DFT results

| Formula | Symmetry | Functional | Mean atomic volume [Å³/atom] | experiment |
|---|---|---|---|---|
| B2 ScCu | Pm-3m, #221 | PET-OMAD-S (machine-learned potential) | 16.5 | volume 17.26 Å³/atom (diffraction) |
| Ti2ZrC3 | P-3m1 | optB88-vdW | 11.2 | - |
| zinc-blende CuCl | F-43m | DFT-PBEsol | 18.6 | volume 19.90 Å³/atom (diffraction) |
| In4P3As | P-4m2, #115 | PET-OMAD-S (machine-learned potential) | 26.1 | - |